Y₂ScAlO₆ [No. 123] was studied in DFT (PBEsol), where its c13 equals 91.12 GPa, its c33 equals 381.7 GPa, its c44 equals 91.11 GPa, its Poisson's ratio from the Hill-averaged bulk and shear moduli equals 0.255, its aggregate compressional wave velocity V_P equals 8.165 km s⁻¹ and its shear sound speed (polycrystalline) equals 4.683 km s⁻¹.
ordered MgTe₀.₂₅Se₀.₇₅ [No. 160] was studied in DFT (PBE), where its c13 equals 26.94 GPa, its c33 equals 71.15 GPa, its c44 equals 12.75 GPa, its Poisson's ratio from the Hill-averaged bulk and shear moduli equals 0.338, its aggregate compressional wave velocity V_P equals 4.290 km s⁻¹ and its shear sound speed (polycrystalline) equals 2.123 km s⁻¹.
Within DFT (PBE), TiAgAl₂ [No. 123] is found to have a c13 of 84.22 GPa, a c33 of 149.9 GPa, a c44 of 73.94 GPa, a Poisson's ratio from the Hill-averaged bulk and shear moduli of 0.270, an aggregate compressional wave velocity V_P of 5.916 km s⁻¹ and a shear sound speed (polycrystalline) of 3.321 km s⁻¹.
As measured, Na (Im-3m) has a longitudinal speed of sound of 3310 m/s (293 K). As measured, Na (bcc, Im-3m) has a Poisson's ratio of 0.34 (298 K, annealed). hexagonal close-packed elemental sodium was studied in DFT (PBEsol), where its c13 equals 3.23 GPa, its c33 equals 15.31 GPa, its c44 equals 2.21 GPa, its Poisson's ratio from the Hill-averaged bulk and shear moduli equals 0.354 and its aggregate compressional wave velocity V_P equals 3.247 km s⁻¹.
Within DFT (PBEsol), TiSiC2 [P3m1] is found to have a c13 of 135.9 GPa, a c33 of 192.2 GPa and a c44 of 70.82 GPa.
Within DFT (PBE), PbZrO₂Se [No. 123] is found to have a c13 of 26.39 GPa, a c33 of 132.2 GPa, a c44 of 21.33 GPa, a Poisson's ratio from the Hill-averaged bulk and shear moduli of 0.284, an aggregate compressional wave velocity V_P of 4.864 km s⁻¹ and a shear sound speed (polycrystalline) of 2.670 km s⁻¹.
Within DFT (PBEsol), Ba2HgFeS4 [P4/mmm] is found to have a c13 of 17.29 GPa, a c33 of 52.24 GPa, a c44 of 3.10 GPa and a maximum spin magnetic moment on a single atom of 2.723 μB.
HfWB [No. 156] (using the HfWC cell parameters) was studied in DFT (r2SCAN), where its c13 equals 151.0 GPa, its c33 equals 451.0 GPa, its c44 equals 37.66 GPa, its Poisson's ratio from the Hill-averaged bulk and shear moduli equals 0.378, its aggregate compressional wave velocity V_P equals 4.714 km s⁻¹ and its shear sound speed (polycrystalline) equals 2.085 km s⁻¹.
tungsten(IV) oxide [No. 194] was studied in rVV10, where its c13 equals 14.75 GPa, its c33 equals 67.98 GPa, its c44 equals 12.12 GPa and its Poisson's ratio from the Hill-averaged bulk and shear moduli equals 0.269.
Within DFT (PBE), AlB2-type yttrium diboride is found to have a c13 of 79.25 GPa, a c33 of 339.3 GPa, a c44 of 163.1 GPa, a Poisson's ratio from the Hill-averaged bulk and shear moduli of 0.145, an aggregate compressional wave velocity V_P of 8.547 km s⁻¹ and a shear sound speed (polycrystalline) of 5.507 km s⁻¹.
TiNbB₂ [No. 123] was studied in DFT (PBE), where its c13 equals 75.45 GPa, its c33 equals 460.8 GPa, its c44 equals 92.70 GPa, its direction-averaged Drude plasma frequency equals 6.076 eV, its intraband plasma energy for polarisation parallel to the basal plane equals 6.046 eV and its Drude plasma energy ħω_p along the c axis equals 6.135 eV.
ScGa₂AlSe₆ [No. 146] was studied in DFT (LDA), where its c13 equals 53.04 GPa, its c33 equals 119.6 GPa, its c44 equals 23.10 GPa, its Poisson's ratio from the Hill-averaged bulk and shear moduli equals 0.347, its aggregate compressional wave velocity V_P equals 4.607 km s⁻¹ and its shear sound speed (polycrystalline) equals 2.232 km s⁻¹.
Al₃AsSb₂ [No. 156] was studied in DFT (PBE), where its c13 equals 27.87 GPa, its c33 equals 110.7 GPa and its c44 equals 28.71 GPa.
In₂AlSb₃ [No. 119] was studied in DFT (PBE) (remark: doubtful), where its c13 equals 28.96 GPa, its c33 equals 58.27 GPa and its c44 equals 27.18 GPa.
TiTaC₂ [No. 123] was studied in DFT (r2SCAN), where its c13 equals 124.1 GPa, its c33 equals 669.3 GPa, its c44 equals 211.2 GPa, its Poisson's ratio from the Hill-averaged bulk and shear moduli equals 0.199, its aggregate compressional wave velocity V_P equals 7.875 km s⁻¹ and its shear sound speed (polycrystalline) equals 4.830 km s⁻¹.
InPb [No. 166] was studied in DFT (PBEsol), where its c13 equals 32.34 GPa, its c33 equals 56.41 GPa, its c44 equals 5.44 GPa, its Poisson's ratio from the Hill-averaged bulk and shear moduli equals 0.434, its aggregate compressional wave velocity V_P equals 2.252 km s⁻¹ and its shear sound speed (polycrystalline) equals 0.768 km s⁻¹.
chalcopyrite LiInS2 [I-42d] was studied in DFT (PBE), where its c13 equals 32.26 GPa, its c33 equals 55.45 GPa, its c44 equals 25.71 GPa, its Poisson's ratio from the Hill-averaged bulk and shear moduli equals 0.302, its aggregate compressional wave velocity V_P equals 4.244 km s⁻¹ and its shear sound speed (polycrystalline) equals 2.260 km s⁻¹.
GeSc₄Te₇ [No. 164] was studied in rev-vdW-DF2, where its c13 equals 15.09 GPa, its c33 equals 46.04 GPa and its c44 equals 13.12 GPa.
Within DFT (PBE), MoTiSi₂ [No. 187] is found to have a c13 of 141.9 GPa, a c33 of 305.2 GPa, a c44 of 132.4 GPa, a Poisson's ratio from the Hill-averaged bulk and shear moduli of 0.287, an aggregate compressional wave velocity V_P of 6.917 km s⁻¹ and a shear sound speed (polycrystalline) of 3.782 km s⁻¹.
As measured, CuO (C2/c) has a Poisson's ratio of 0.31 (polycrystal, measured elastic data extrapolated to full density). copper monoxide [No. 186] was studied in DFT (PBEsol), where its c13 equals 143.8 GPa, its c33 equals 278.8 GPa, its c44 equals 18.23 GPa, its Poisson's ratio from the Hill-averaged bulk and shear moduli equals 0.437, its aggregate compressional wave velocity V_P equals 5.431 km s⁻¹ and its shear sound speed (polycrystalline) equals 1.814 km s⁻¹.
AlIn₂GaO₆ [No. 146] was studied in DFT (PBE), where its c13 equals 85.38 GPa, its c33 equals 231.7 GPa, its c44 equals 67.11 GPa, its Poisson's ratio from the Hill-averaged bulk and shear moduli equals 0.291, its aggregate compressional wave velocity V_P equals 6.482 km s⁻¹ and its shear sound speed (polycrystalline) equals 3.516 km s⁻¹.
TiTaN₂ [No. 166] was studied in DFT (PBE), where its c13 equals 221.9 GPa, its c33 equals 458.8 GPa, its c44 equals 207.7 GPa, its Poisson's ratio from the Hill-averaged bulk and shear moduli equals 0.269, its aggregate compressional wave velocity V_P equals 7.009 km s⁻¹ and its shear sound speed (polycrystalline) equals 3.940 km s⁻¹.
Within RPBE, RbPb₂PBr₂ [No. 187] is found to have a c13 of 15.60 GPa, a c33 of 54.02 GPa, a c44 of 14.81 GPa, a Poisson's ratio from the Hill-averaged bulk and shear moduli of 0.290, an aggregate compressional wave velocity V_P of 2.749 km s⁻¹ and a shear sound speed (polycrystalline) of 1.494 km s⁻¹.
Within rev-vdW-DF2, diindium pentatelluride [No. 87] is found to have a c13 of 9.07 GPa, a c33 of 52.01 GPa, a c44 of 12.65 GPa, a Poisson's ratio from the Hill-averaged bulk and shear moduli of 0.205, an aggregate compressional wave velocity V_P of 2.627 km s⁻¹ and a shear sound speed (polycrystalline) of 1.600 km s⁻¹.